First-principles data

[EAM (force field)] hcp Au (space group P63/mmc): volume per atom = 17 A^3/atom [experiment: volume = 17.77 Å³/atom (diffraction)]
[r2SCAN meta-GGA] Tl2CdGeTe4 (space group I-42m): volume per atom = 33 A^3/atom [experiment: volume = 31.08 Å³/atom (175 K, diffraction)]
[MACE-MPA-0 (machine-learned potential)] FeCoPt2B4 (space group Pm) (remark: doubtful: it relaxed to a cell whose proportions differ from the given one's by over 8%): volume per atom = 10 A^3/atom
[EAM (force field)] TiW2Ta2 (space group Cm): volume per atom = 17 A^3/atom
[DFT (PBEsol)] ordered Ge0.5Si0.5O2 (space group P63), at 3 GPa: volume per atom = 15 A^3/atom
[SevenNet-l3i5 (machine-learned potential)] Mg2PtPd (space group Fm-3m), -1% uniaxial strain along [111]: volume per atom = 16 A^3/atom
[PET-OMAD-S (machine-learned potential)] La3Ag3Si2Ge (space group P-6): volume per atom = 22 A^3/atom
[DFT (PBE)] ordered Nb0.5Ta0.5Si2 (space group F222): volume per atom = 15 A^3/atom
[DFT (PBE)] PbFCl-type SrFCl: volume per atom = 20 A^3/atom [experiment: volume = 19.74 Å³/atom (diffraction)]
[PET-OMat-S (machine-learned potential)] Pb3STe2 (space group I4/mmm): volume per atom = 33 A^3/atom
[r2SCAN meta-GGA] In3Ga3PAs5 (space group Pmm2), +1.5% uniaxial strain along [001]: volume per atom = 25 A^3/atom
[PET-OMAD-S (machine-learned potential)] ordered Sn0.25Si0.25Ge0.5 (space group Cm): volume per atom = 25 A^3/atom
[DFT (PBEsol)] Ba2ZrNbO6 (space group P4/mmm): volume per atom = 14 A^3/atom
[PET-OMat-S (machine-learned potential)] ordered CdS0.5Te0.5 (space group P3m1): volume per atom = 31 A^3/atom
[r2SCAN meta-GGA] ZrSi2O6 (space group C222), at 8 GPa: volume per atom = 16 A^3/atom
[PET-OMat-S (machine-learned potential)] ordered Zr0.5Hf0.5Se2 (space group P4/mmm): volume per atom = 24 A^3/atom
[DFT (PBE)] GdPtHgCd (space group F-43m): volume per atom = 22 A^3/atom
[DFT (PBEsol)] Ba2ZrPbO6 (space group P4/mmm), -1% uniaxial strain along [110]: volume per atom = 15 A^3/atom
[MACE-MPA-0 (machine-learned potential)] Sr2HfSnO6 (space group I4/m): volume per atom = 14 A^3/atom
[EAM (force field)] NiAg2Cu4 (space group I4mm), -1.5% biaxial strain in the (001) plane: volume per atom = 14 A^3/atom
[DFT (PBE)] thortveitite-type In2Ge2O7: volume per atom = 13 A^3/atom [experiment: volume = 12.54 Å³/atom (diffraction)]
[DFT (PBEsol)] NaCl-type SrTe: volume per atom = 36 A^3/atom
[SevenNet-l3i5+D3(BJ) (machine-learned potential)] SnZnO2 (space group P4mm), at 1 GPa: volume per atom = 16 A^3/atom
[MACE-MPA-0 (machine-learned potential)] Mo4Cr4CN7 (space group P3m1), +2% biaxial strain in the (0001) plane: volume per atom = 9 A^3/atom